First-principles data

compound, symmetry, case, functional, remark, calculated minimum direct band gap [eV], expt.
ordered GaSe₀.₅S₀.₅, "R3m, #160", -, HSE06@PBE, -, 1.870, -
InSe, "R3m, #160", -, LDA, -, 0.183, smallest direct gap 1.35 eV (rhombohedral)
BaClH, -, "(100) surface slab, approximately 9 Å thick, with Sr on the outermost Ba sites", HSE06@PBE, -, 5.224, -
N₅Sc₃Y₂(100), "C2/m, #12", 9.5 Å thick, PBEsol, -, 0.387, -
CLaLi₃Se(112̄0), "P3m1, #156", 6.1 Å thick, HSE06@PBE, -, 1.687, -
rock-salt PbTe(001), -, 13.1 Å thick, HSE06, -, 1.633, "bulk PbTe (rocksalt, Fm-3m): smallest direct gap 0.32 eV (300 K, direct)"
O₂Ti(B), "C2/m, #12", "(100) facet, 11.6 Å thick", LAK, doubtful: the cell's symmetry or starting geometry may have kept it from a lower structure, 2.501, "bulk TiO2 (anatase, I41/amd): smallest direct gap 3.98 eV (experiment quoted from earlier work)"
As₂Be₂Mg, "P3̄m1, #164", -, HSE06@PBE, -, 3.149, -
Ge5Si, P3m1, "(11-20) surface, 4.0 Å film, hydrogen-capped", HSE06@PBE, -, 2.736, -
tetragonal GeS2, I-42d, "(110) surface, 11.8 Å film", HSE06@PBE, -, 3.169, -
W2MoS6, Cm, "sheet, 2 layers", HSE06@PBE, -, 2.292, -
GaN₃Sc₂(110), "I4/mmm, #139", 8.8 Å thick, r²SCAN, -, 1.510, -
As₂GaIn₄Sb₃(112̄0), "R3m, #160", 4.5 Å thick, PBE, -, 1.433, -
AlGaIn₂N₄(112̄0), "P3m1, #156", 6.7 Å thick, HSE06@PBE, -, 1.891, -
O₂Sn(110), "I4̄2d, #122", 8.3 Å thick, PBE, -, 1.552, bulk O2Sn (P42/mnm): band gap 3.6 eV (bulk)
wolframite-type ScTaO4, P2/c, "(001) surface, 10.3 Å film", PBEsol, -, 3.303, -
9R-ZnS, R3m, -, HSE06, -, 3.695, "ZnS (sphalerite, F-43m): band gap 3.6 eV (at Γ)"
Ga₂O₃, -, "(0001) surface slab, thickness ≈ 9 Å", PBE, -, 2.728, -
orthorhombic FeS₂(001), -, 8.5 Å thick, PBE, doubtful: the gap is so narrow that the bands may be crossed or inverted, 0.106, -
ZnTlGaO4, R3m, "(11-20) surface, 5.1 Å film", PBEsol, -, 0.727, -
ClGePSn, "Pmn2₁, #31", -, HSE06@PBE, -, 1.641, -
HfS₃SeSn, "Cm, #8", "atomically thin sheet, 2L", PBE+D3(BJ), doubtful: the gap is so narrow that the bands may be crossed or inverted, 0.793, -
GaS, "R3̄m, #166", -, PBEsol+D3(BJ), -, 1.490, "GaS (3-layer polytype, R-3m): band gap 2.55 eV (film, room-temperature photoluminescence)"
AlInO₃(112̄0), "R3c, #161", 7.7 Å thick, HSE06@PBE, -, 3.318, -
Sb₂SeTe₂, "R3m, #160", "atomically thin sheet, 2L", HSE06, -, 0.665, "bulk Sb2SeTe2 (alloy, R-3m): band gap 0.38 eV (4.2 K, infrared transmission)"
ordered MgSe₀.₄Te₀.₆(100), "C2/m, #12", 9.2 Å thick, PBEsol+D3, -, 1.563, -
ordered Cd₀.₅Zn₀.₅Te(112̄0), "R3m, #160", 9.0 Å thick, PBE0@PBE, -, 2.932, -
MoS₃SeW, "Cm, #8", -, GLLB-SC, -, 1.856, -
alpha-quartz SiO2, P3221, "(0001) surface, 9.1 Å film", PBE, -, 3.796, "bulk SiO2 (P42/mnm): optical gap 8.75 eV (single crystal, 290 K, optical absorption threshold)"
WSeTe, P-3m1, "sheet, 3 layers", rVV10, -, 1.223, -
GaAl2As3, -, "(010) film, about 12 Å thick ({110} on the underlying cubic axes), with P for the outermost As", HSE06@PBE, -, 2.169, -
zinc-blende AlAs, F-43m, -, HSE06@PBE, -, 2.522, "smallest direct gap 3.14 eV (zincblende, 300 K, transmission)"